| crystal | symmetry | system | functional | remark | result | experiment |
|---|---|---|---|---|---|---|
| TiWCo6 | P4/mmm, no. 123 | - | MACE-MPA-0 (machine-learned potential) | - | minimum optical phonon frequency ω_min at the Γ point (imaginary modes negative) 136.3 cm⁻¹ | - |
| CdI2 | - | ultrathin sheet, both in-plane lattice constants changed by +0.75% | WC | - | ΔE vs. the undeformed cell 0.712 meV/atom; average in-plane stress σ2D (+ tensile, − compressive) 0.277 N/m | - |
| BaSrHf2O6 | P4/mmm | -0.8% biaxial strain in the (110) plane | GGA-PBEsol | - | average electron effective mass 0.45 m_0 | - |
| PbAl2HfO6 | Imm2, no. 44 | - | revPBE | - | average electron effective mass 1.16 m_0 | - |
| Hf4ZrN5 | I4/mmm, no. 139 | - | r²SCAN | - | theoretical electronic band gap 0.00 eV | - |
| CoNiGe2 | P2_1, no. 4 | - | LDA | - | formation enthalpy -0.24 eV atom⁻¹ | - |
| CaF2-type CoSi2 | - | +2% biaxial (001) strain at constant perpendicular cell length | GFN1-xTB (tight binding) | without LO-TO splitting | highest phonon wavenumber at q = 0 (without LO–TO splitting) 304 cm⁻¹ | - |
| LiBiTe2 | R-3m, no. 166 | - | SevenNet-0 (machine-learned potential) | - | C44 16.82 GPa; ν_VRH 0.287; longitudinal wave velocity of the polycrystalline aggregate 2.863 km/s; polycrystalline transverse sound velocity 1.564 km/s; elastic Debye temperature θD 167.5 K | - |
| Ir3HgN | Pm-3m | - | PET-OMat-S (machine-learned potential) | - | Hill-averaged shear modulus GH 42.86 GPa; Young's modulus E in the Hill approximation 121.2 GPa; C11 293.1 GPa; C12 203.2 GPa; C44 41.53 GPa; ν_VRH 0.413 | - |
| Rh2S3 | R-3c | at 3 GPa | GGA-PBE | without LO-TO splitting | highest phonon wavenumber at q = 0 (without LO–TO splitting) 425 cm⁻¹ | - |
| ZrPtS2Se2 | - | sheet, +1.5% biaxial strain in its plane | r²SCAN | - | average electron effective mass 0.39 m_0 | - |
| PdCu4Al4Sn | Cm, no. 8 | +1% (001) biaxial strain | GGA-PBEsol | - | longest Al bond length in the first coordination shell 3.153 Å; out-of-plane strain ε⊥ for the (001) orientation -1.019 % | - |
| Rb2HgF4 | I4/mmm, no. 139 | - | GGA-PBEsol | - | average electron effective mass 0.62 m_0 | - |
| rock salt ZrN | Fm-3m, no. 225 | - | LAK | - | mean density of states in a window of roughly ±0.2 eV centred on EF 0.334 states/eV per atom; average Fermi velocity 10.23 10⁵ m/s; Hill-averaged shear modulus GH 152.3 GPa; Young's modulus E in the Hill approximation 380.0 GPa; C11 527.4 GPa; C12 112.6 GPa | shear modulus = 160 GPa, Young's modulus = 510 GPa (fcc), C11 = 471 GPa (295 K, neutron scattering), C12 = 88 GPa (rock salt) |
| CdHgSTe | Pmm2, no. 25 | -1% (001) biaxial strain | PET-MAD-S 1.6 (machine-learned potential) | - | ΔE vs. the undeformed cell 0.802 meV/atom; half-trace of the in-plane stress tensor (compression negative) -0.429 GPa | - |
| AuLiTe4 | P2/c, no. 13 | - | mBJ | - | average electron effective mass 0.23 m_0 | - |